Simulation summary

S substituting for C (site 4 of 4) in TaMo2C3 (P-6m2) (16.7% S) was studied in AM05, where its density of states within about 0.4 eV of the Fermi level equals 0.198 states/eV per atom.

A two-dimensional (2D) nanosheet of BiSb3S3Te3 (Cm) (1-layer) was studied in HSE06@PBE (remark: doubtful), where its ionization energy equals 5.05 eV.

Within r2SCAN, Ge2CSi5 (Pm) is found to have a density of states within about 0.4 eV of the Fermi level of 0.109 states/eV per atom.

Within PBE+D3, the (11-20) surface of Cd5STe4 (R3m) (9.2 Å film) is found to have an electron affinity of 4.00 eV.

Within PBEsol, Sr2CN2Cl2 (C2/m) is found to have a lattice constant a of 9.589 Å, a lattice constant b of 4.224 Å, a lattice constant c of 7.180 Å, a density of 3.301 g/cm³, a mean distance to the nearest neighbour of 2.119 Å and a β of the conventional cell of 98.21 °. Measurements on it find a = 9.623, b = 4.251, c = 7.25 Å (single crystal, single-crystal structure determination, on the paper's own axes).

A sheet of LaYGeI2 (R3m) (1 layer) was studied in HSE06 (remark: doubtful), where its ionization energy equals 4.85 eV.

Within PBE, ordered Ba1.5Ca1.5Hg2 (Amm2) (remark: doubtful: it relaxed to a cell whose proportions differ from the given one's by over 8%) is found to have a volume of 34.0 Å³/atom.

Within PBEsol, a neutral vacancy on the Li sublattice (V_Li) in LiPd (P-6m2) (cell size N_atoms = 36) is found to have a density of states within about 0.4 eV of the Fermi level of 0.318 states/eV per atom.